First-principles data

Q: What does DFT (PBE) give for Co2IrNiAs2 (space group P-62m)?
A: The average volume per atom is 13.2 Å^3/atom.

Task: estimate the DFT (PBE) result for ordered In0.5Ga0.5As (space group Cm, No. 8).
Answer: average volume per atom 26.6 Å^3/atom

Q: What does PET-OMAD-S (machine-learned potential) give for Hf1 Lu1 Mg6 (space group P-6m2, No. 187)?
A: The average volume per atom is 22.3 Å^3/atom.

Task: estimate the PET-OMAD-S+D3(BJ) (machine-learned potential) result for ordered MgS0.5Se0.5 (space group P-4m2, No. 115).
Answer: average volume per atom 23.5 Å^3/atom

Task: estimate the DFT (PBE) result for Ba1 Sb6 Zr1 (space group C2/m, No. 12) ((001) plane strained biaxially by -1.2%).
Answer: average volume per atom 32.0 Å^3/atom

Q: What does MACE-MPA-0 (machine-learned potential) give for cassiterite (SnO2) ((001) plane strained biaxially by -1%)?
A: The average volume per atom is 12.4 Å^3/atom.
In experiments on unstrained SnO2 (P42/mnm), the volume is 11.91 Å³/atom (diffraction).

Task: estimate the WC result for delafossite CuAlO2 (space group R-3m, No. 166) ((0001) plane strained biaxially by +1.6%).
Answer: average volume per atom 10.2 Å^3/atom
As measured, unstrained CuAlO2 (R-3m) has a volume of 10.04 Å³/atom (diffraction).

Q: What does PBE+D3(BJ) give for Ge1 S5 Se5 Sn4 (space group P3m1, No. 156)?
A: The average volume per atom is 23.3 Å^3/atom.

Task: estimate the r²SCAN+rVV10 result for SnHf2SiO8 (space group Cmm2).
Answer: average volume per atom 11.1 Å^3/atom

Q: What does GFN1-xTB (tight binding) give for Pd?
A: The average volume per atom is 15.8 Å^3/atom.
Measurements on Pd (Fm-3m) find a volume of 14.71 Å³/atom (diffraction).

Task: estimate the MACE-MPA-0 (machine-learned potential) result for wurtzite InP (space group P63mc).
Answer: average volume per atom 26.7 Å^3/atom
When InP (F-43m) is measured, the volume is 25.03 Å³/atom (diffraction).

Q: What does DFT (PBEsol) give for Ge2Si3C5 (space group P3m1) (+1.5% biaxial strain in the (0001) plane)?
A: The average volume per atom is 11.3 Å^3/atom.

Task: estimate the DFT (PBEsol) result for As1 Au1 N1 Sc1 (space group R3m, No. 160) (at 3 GPa).
Answer: average volume per atom 18.0 Å^3/atom

Task: estimate the PET-MAD-S 1.6 (machine-learned potential) result for ordered Ge0.3Si0.7 (space group Imm2, No. 44) (at 2 GPa).
Answer: average volume per atom 20.4 Å^3/atom

Q: What does rVV10 give for Ge2 In2 O5 (space group P-3m1, No. 164)?
A: The average volume per atom is 14.0 Å^3/atom.

Q: What does PET-OMAD-S (machine-learned potential) give for C2 Hf1 Si1 (space group P6_3mc, No. 186)?
A: The average volume per atom is 13.1 Å^3/atom.

Task: estimate the DFT (PBEsol) result for gamma-Sn3N4 (at 6 GPa).
Answer: average volume per atom 12.8 Å^3/atom

Q: What does DFT (r2SCAN) give for wurtzite InN (space group P63mc)?
A: The average volume per atom is 15.6 Å^3/atom.
Experimentally, it has a volume of 15.39 Å³/atom (diffraction).

Task: estimate the optB88-vdW result for 1T-HfSe2 (space group P-3m1).
Answer: average volume per atom 25.7 Å^3/atom

Q: What does DFT (PBE) give for Cr1 O3 Sc1 (space group R3c, No. 161) (alternating spin-up and spin-down (10-10) planes)?
A: The average volume per atom is 10.7 Å^3/atom.

Task: estimate the SevenNet-0 (machine-learned potential) result for Co1 Ge1 Ni1 Si1 (space group P2_1, No. 4) ((010) plane strained biaxially by -0.5%).
Answer: average volume per atom 11.8 Å^3/atom

Q: What does SevenNet-l3i5 (machine-learned potential) give for Fe1 Ni2 Pt1 (space group Pmmm, No. 47)?
A: The average volume per atom is 12.4 Å^3/atom.

Q: What does optB88-vdW give for O2 Si1 (space group Pccn, No. 56) ((100) plane strained biaxially by +2%)?
A: The average volume per atom is 14.1 Å^3/atom.
In experiments on unstrained O2 Si1 (P3221), the volume is 12.56 Å³/atom (298 K, diffraction).

Q: What does EAM (force field) give for Ag1 Al2 Ni1 (space group R3m, No. 160) ((0001) plane strained biaxially by -3%) (remark: doubtful: it relaxed to a cell whose proportions differ from the given one's by over 8%)?
A: The average volume per atom is 15.0 Å^3/atom.